DFT results

RS-DDH gives cubic TaMnFeSn [F$\bar{4}$3m] a calculated widest band gap in the vicinity of the Fermi level of 0.746 eV and a calculated energy gap between occupied and unoccupied states of 0.746 eV. r²SCAN predicts that a neutral vacant cesium site in tetragonal CsRbLi$_{2}$Se$_{2}$ [P4mm] (calculated in a cell of 48 atoms) has a calculated widest band gap in the vicinity of the Fermi level of 2.953 eV and a calculated energy gap between occupied and unoccupied states of 0.000 eV. r²SCAN-L gives a titanium substitutional on germanium in ilmenite-type MgGeO$_{3}$ (on 1 of 8 sublattice sites) a calculated widest band gap in the vicinity of the Fermi level of 3.850 eV and a calculated energy gap between occupied and unoccupied states of 3.850 eV. In experiments on undoped MgGeO3 (Pbca), the optical gap is 5.68 eV (polycrystal, 295 K, diffuse reflectance). GGA-PBEsol predicts that Cd substituting for Au in K4AuCuAs2 [C2/m] (1 in 4) has a calculated widest band gap in the vicinity of the Fermi level of 0.900 eV and a calculated energy gap between occupied and unoccupied states of 0.000 eV. HSE predicts that orthorhombic Hg$_{3}$Zn$_{2}$Te$_{5}$ [F222] has a calculated widest band gap in the vicinity of the Fermi level of 0.648 eV and a calculated energy gap between occupied and unoccupied states of 0.648 eV. DD-RSH-CAM predicts that a germanium substitutional on phosphorus (next to 4 In) in tetragonal InGaPAs [P$\bar{4}$m2] (on 1 of 8 sublattice sites) has a calculated widest band gap in the vicinity of the Fermi level of 0.563 eV, a calculated energy gap between occupied and unoccupied states of 0.000 eV and a largest on-site spin moment of 0.220 μ_B. HISS predicts that a neutral mercury-on-cadmium antisite defect in orthorhombic CdHgSSe [Pmn2$_{1}$] (calculated in a cell of 32 atoms) has a calculated widest band gap in the vicinity of the Fermi level of 1.177 eV and a calculated energy gap between occupied and unoccupied states of 1.177 eV. GGA-PBEsol gives a molybdenum substitutional on tungsten in monoclinic CaWO$_{4}$ [C2/c] (on 1 of 4 sublattice sites) a calculated widest band gap in the vicinity of the Fermi level of 3.628 eV and a calculated energy gap between occupied and unoccupied states of 3.628 eV.